Simulation summary

Bi16Ti15VO56 (No. 2) by DFT-HSE06 → theoretical band gap 2.82 eV
Bi3SbO7 (No. 2) by HSE06+D3 → theoretical band gap 3.58 eV; vs measured: band gap 2.71 eV (powder, UV-vis diffuse reflectance)